DFT results

formula  symmetry  case  method  remark  result  experiment
HfZrTiSiO8  P2  -  PBEsol  -  arithmetic mean of the Voigt and Reuss shear moduli 62.82 GPa; Young's modulus (Voigt–Reuss–Hill average) 170.3 GPa; highest Γ-point phonon frequency of the simulation cell 852.0 cm⁻¹; Poisson's ratio (Hill) 0.356; longitudinal acoustic velocity (polycrystalline average) 7.129 km/s; transverse sound velocity vt of the polycrystalline aggregate 3.375 km/s  -
Ag₂CuPd₃Sn₂  Pmm2, no. 25  As incorporated on the Sn sublattice (site 1 of 2), 12.5% As doping  PBEsol  -  electronic density of states near the Fermi level (within about 0.4 eV) 0.395 states/eV per atom  -
AlCu  R-3m  -  PBE  -  electronic density of states near the Fermi level (within about 0.4 eV) 0.310 states/eV per atom  -
S₃Sb₂Sc₂Te₃  Cm, no. 8  -  PBE+D3(BJ)  -  calculated lowest direct band-gap energy E_dir 0.810 eV  -
BiNiPdSb  P3m1, no. 156  -  PBE  -  electronic density of states near the Fermi level (within about 0.2 eV) 0.592 states/eV per atom; Fermi velocity averaged over the Fermi surface 6.191 10⁵ m/s  -
O₄SiTi  P2, no. 3  -  PBEsol  -  mean interatomic distance between titanium and its 4 nearest neighbouring atoms 1.803 Å  -
Cl₂HfN₂Zr  R3m, no. 160  two-dimensional crystal, 1L  MACE-MPA-0+D3(BJ) (machine-learned potential)  -  cleavage energy Ecl 0.3 J/m2  -
cubic CZr  -  -  PBE  -  electronic density of states near the Fermi level (within about 0.2 eV) 0.150 states/eV per atom; Fermi velocity averaged over the Fermi surface 5.620 10⁵ m/s  -
Cr  Im3̄m, no. 229  -  SCAN  doubtful  electronic density of states near the Fermi level (within about 0.4 eV) 0.659 states/eV per atom  -
W3Mo2  Fmmm  (010) surface, 6.7 Å film  PBEsol  -  vacuum work function 4.9 eV  -
GeMg₂O₆Si  R3, no. 146  neutral Ge vacancy defect, 40 atoms per supercell, pure elements as reference  MACE-MPA-0 (machine-learned potential)  -  formation enthalpy 10.6 eV  -
Cl₂Fe  R3̄m, no. 166  -  rev-vdW-DF2  -  magnetic moment per atom 1.3 μ_B/atom  saturation moment per atom 1.467 μB (single crystal, in a saturating field, 4.2 K, saturation magnetisation above the metamagnetic transition)
Co₄NbTi  F4̄3m, no. 216  neutral Nb vacancy defect, 24-site supercell  r2SCAN  -  electronic density of states near the Fermi level (within about 0.4 eV) 1.350 states/eV per atom  -
NiCu2  Immm  (010) surface, 14.1 Å film  vdW-DF-cx  doubtful: it includes the strain energy of another functional's geometry  surface energy per unit area 2.6 J/m2  -
HfZrN2  Pm  neutral N vacancy (site 1 of 6), 24-atom cell  r2SCAN  -  average displacement of first-nearest-neighbor atoms away from the defect site 0.025 Å; max. displacement of host atoms 0.035 Å  -
CSi₂  P3̄m1, no. 164  As incorporated on the C sublattice, 1 out of 8  PBEsol  -  electronic density of states near the Fermi level (within about 0.4 eV) 0.226 states/eV per atom  -